Computed values

When Nb$_3$Se$_5$Cl$_7$ [#11] is calculated with r2SCAN-L, the volume is 26.7 Å³/atom. Experiment gives it a volume of 24.81 Å³/atom (diffraction).
We ran BEEF-vdW on B2 zirconium cobalt and found that its volume is 16.5 Å³/atom. Experiment gives it a volume of 16.09 Å³/atom (diffraction).